First-principles data

crystal; symmetry; system; theory; remark; result; lab value
Ga7P3N2Sb2; R3m; -; PBEsol; -; ΔE_f -0.07 eV atom⁻¹; -
MgCu₂SiS₂Se₂; C2; -; r2SCAN+D3(BJ); -; "direction-averaged optical dielectric constant 6.598; zero-frequency electronic refractive index (directional average) 2.569"; -
BeCdZn₂S₄; I-42m; -; B3LYP+SOC; -; "calculated minimum direct energy gap 3.580 eV; polycrystalline shear modulus in the Voigt-Reuss-Hill approximation 36.06 GPa; Young's modulus E in the Hill approximation 92.23 GPa; C11 104.8 GPa; C12 54.69 GPa; C13 53.45 GPa"; -
AlHBr; C2/m; lattice fixed to that of InHBr; PBEsol; -; "mean nearest-neighbor separation 2.028 Å; mean Al-site bond distance (CN = 7) 3.161 Å"; -
Al₄P₂AsSb; R3m; (0001) biaxial strain, ε = +1.5%; r2SCAN+D3(BJ); -; calculated minimum direct energy gap 1.075 eV; -
Mg₃S₂Se; Immm; -; PBEsol; -; "min. optical phonon freq. at Γ (imag. as negative) 120.9 cm-1; direction-averaged optical dielectric constant 5.851; zero-frequency electronic refractive index (directional average) 2.419"; -
Be2Si2PBi3; C2; -; rVV10; doubtful: it includes the strain energy of another functional's geometry; ΔE_f 0.21 eV atom⁻¹; -
BeZnTe₂; P-4m2; -; PET-OMat-S (machine-learned potential); -; cell volume per atom 26.0 Å3/atom; -
Ba2ScTiO6; Fm-3m; -; r2SCAN; -; ΔE_f -3.26 eV atom⁻¹; -
Mg₃HgS₄; P-43m; -; SCAN0; -; calculated bandgap 3.83 eV; -
RuSi; Pnma; -; PBEsol; -; elastic Debye temperature θ_D 523.2 K; -
Ba3CaS4; Cmmm; -; r2SCAN; -; "hole effective mass m_h* harmonically averaged over directions 0.596 m_e; ω_max(Γ) of the simulation cell 253.8 cm-1"; -
SrCaTe2; R-3m; -; HSE06+BSE; -; index of refraction at 589 nm (excitons included) 2.840; -
BaSrGa₄O₈; P-31m; -; EV93; -; "direction-averaged optical dielectric constant 3.290; zero-frequency electronic refractive index (directional average) 1.814; signed birefringence (n_ε − n_ω) -0.067"; -
ScRhGa₅; P4/mmm; -; PET-OMat-S (machine-learned potential); without LO-TO splitting; highest optical phonon frequency at Γ 245 cm-1; -
Al₄NPAs₂; P-42m; (001) biaxial strain, ε = -2%; MS2; -; cell volume per atom 18.0 Å3/atom; -
SrAgBi; P6₃/mmc; -; r2SCAN; without LO-TO splitting; highest optical phonon frequency at Γ 133 cm-1; -
ScAuO; P4/nmm; -; SevenNet-l3i5+D3(BJ) (machine-learned potential); doubtful: it relaxed to a cell whose proportions differ from the given one's by over 8%; cell volume per atom 15.3 Å3/atom; -
BaTe; Pm-3m; at 6 GPa; r2SCAN; -; calculated minimum direct energy gap 1.184 eV; -
ZrSn₂S₂Se₄; P3m1; -; LDA; -; ΔE_f -0.76 eV atom⁻¹; -
SrNiRuSiGe; C222₁; -; HSE06; -; bulk modulus B_0 84 GPa; -
Cd₃ZnO₄; P-43m; (110) biaxial strain, ε = -0.5%; HISS; -; "calculated minimum direct energy gap 2.024 eV; E(ε) − E(0) 0.363 meV atom⁻¹; ⟨σ_∥⟩ (tension positive) -0.783 GPa"; unstrained Cd3ZnO4 (alloy, Fm-3m): optical gap 2.8 eV
LaGe₂NbO₈; I-4m2; -; LDA; -; electron effective mass 2.32 m_e; -
Pt₃ZnO₆; Cmmm; -; HLE17; -; calculated minimum direct energy gap 0.425 eV; -
Fr6O2IBr; P-6m2; -; HISS; -; calculated bandgap 2.81 eV; -
HfAgZn; P-6m2; -; PBEsol; without LO-TO splitting; highest optical phonon frequency at Γ 204 cm-1; -
KNaLi2Se2; P4mm; -; r2SCAN; -; ΔE_f -1.38 eV atom⁻¹; -
BaCa3O4; P63/mmc; -; rigid-ion Morse (force field); doubtful: the cell and its end members may not have kept one structure; mixing energy relative to BaO and CaO in the P63/mmc structure 154.3 meV atom⁻¹; -
ZnSc₂GeN₄; I-4; -; PBEsol; without LO-TO splitting; highest optical phonon frequency at Γ 685 cm-1; -
In₄AsSb₃; P3m1; -; r2SCAN; -; min. optical phonon freq. at Γ (imag. as negative) 29.42 cm-1; -
LiBaInSb₂; I-4m2; -; HSE06; -; calculated minimum direct energy gap 0.536 eV; -
In₇As₂Sb₅; R3m; +1.5% uniaxial strain parallel to [11-20]; r2SCAN; -; min. optical phonon freq. at Γ (imag. as negative) 21.19 cm-1; -